triclinic K4Hf3Sn2S10 [P-1, #2] was studied in r2SCAN+rVV10, where its formation energy equals -1.49 eV per atom. rhombohedral caesium lead bromide (CsPbBr3) [R-3, #148] was studied in HSEsol, where its formation energy equals -1.38 eV per atom. Within PBE, cubic Hf4Ni7Ga4 [P-43m, #215] is found to have a volume of 14.7 Å³ per atom. tetragonal NdAgCl4 [I4_1/a, #88] was studied in r²SCAN, where its volume equals 25.9 Å³ per atom. rhombohedral YH2Cl [R-3m, #166] was studied in the Wannier-Mott model (on r2SCAN's masses and permittivity), where its computed binding energy of the exciton that the optical gap counts equals 0.12 eV. Within r²SCAN, monoclinic LaY2GaO6 [Cc, #9] is found to have a density of 5.69 g/cm³ and a cohesive energy of 6.61 eV/atom. hexagonal CaYTl [P6_3/mmc, #194] was studied in r²SCAN, where its density equals 6.30 g/cm³, its energy above competing phases equals 57 meV/atom, its cohesive energy equals 3.15 eV/atom and its states at Fermi level equals 0.23 per eV per atom. Within HSEsol, tetragonal Li2BaTe2 [I4/mmm, #139] is found to have a magnetic moment of 0.00 μB per atom. NaSbO3 [Cmcm] was studied in r²SCAN, where its formation energy equals -1.74 eV per atom. NbI2Br3 [P63/mmc] was studied in optB86b-vdW, where its lattice energy equals 101.7 kJ/mol. CaNiF6 [P42/m] (no spin) was studied in r²SCAN, where its density equals 3.24 g/cm³ and its cohesive energy equals 4.17 eV/atom. Within r2SCAN+rVV10, orthorhombic La2CuSbS5 [Ima2, #46] is found to have a formation energy of -1.43 eV per atom. Experimentally, Sr2MnWO6 (Fm-3m) has a density of 6.59 g/cm³ (cubic, (NH4)3FeF6 type, calculated from lattice constant). Within r2SCAN+U, cubic double perovskite Sr2MnWO6 is found to have a density of 6.48 g/cm³ and an energy above competing phases of 28 meV/atom. Within PBE, Nb6C3Te5 [Cm] is found to have a magnetic moment of 0.00 μB per atom. orthorhombic lithium nitridoferrate(III) (Li3FeN2) [Ibam, #72] was studied in r²SCAN, where its bulk modulus equals 94 GPa. cubic Pd7Al [Fm-3m, #225] was studied in PBE, where its computed band gap equals 0.00 eV. Within r2SCAN+rVV10, trigonal PbMnTeO6 [P312, #149] is found to have a volume of 13.4 Å³ per atom. Within r²SCAN, hexagonal Cs4BSe2I3 [P-62m, #189] (no spin) is found to have a density of 3.60 g/cm³ and a cohesive energy of 3.15 eV/atom. Within r2SCAN+rVV10, tetragonal BaCu2Sb2 [I4/mmm, #139] is found to have a density of 7.09 g/cm³, a cohesive energy of 3.74 eV/atom and a states at Fermi level of 0.355 per eV per atom. Within r²SCAN, triclinic K9(CN2)4(N3) [P1, #1] is found to have a density of 2.04 g/cm³, an energy above competing phases of 34 meV/atom and a cohesive energy of 4.28 eV/atom. trigonal Cs2PtC2 [P-3m1, #164] was studied in HSE06, where its computed band gap equals 1.93 eV. Within r²SCAN, monoclinic U3Si5B7 [Pm, #6] is found to have a volume of 13.1 Å³ per atom. Experiment gives Li2MnO3 (C2/m) a formation enthalpy of -1230 kJ/mol (powder, quoted experimental value). Within HSE06, layered Li2MnO3 [C2/m, #12] is found to have a formation energy of -2.02 eV per atom. Within PBE, rhombohedral Ti2B2N [R-3m, #166] (no spin) is found to have a formation energy of -1.30 eV per atom. PdCr2O4 [P-1] was studied in r²SCAN, where its largest atomic moment equals 2.34 μB, its magnetisation equals 0.00 T and its lead of parallel spins over the best other order equals -48.3 meV per magnetic atom. Within r2SCAN+rVV10, rhombohedral TlPt2Se3 [R-3m, #166] is found to have a formation energy of -0.48 eV per atom. Within r²SCAN, cubic Pd4Sn7Bi [P-43m, #215] is found to have a bulk modulus of 88 GPa. Within r2SCAN+U+rVV10, rhombohedral Lu6CoI12 [R-3, #148] is found to have a formation energy of -1.25 eV per atom. CaMgRhH5 [P4/nmm] was studied in r²SCAN, where its energy above competing phases equals -1 meV/atom. Experimentally, KSnAs (P63mc) has a volume of 31.21 Å³/atom (diffraction). hexagonal KSnAs [P6_3mc, #186] was studied in r2SCAN+rVV10, where its volume equals 31.0 Å³ per atom. Within G0W0 with spin-orbit coupling, ilmenite-type TlSbO3 is found to have a computed band gap of 4.09 eV. When SiS2 (Ibam) is measured, the formation enthalpy is -250 kJ/mol, or -0.88 eV/atom (298 K, thermochemical tables). Within HSE06+D3, orthorhombic silicon(IV) sulfide (SiS2) [Pna2_1, #33] is found to have a formation energy of -0.71 eV per atom.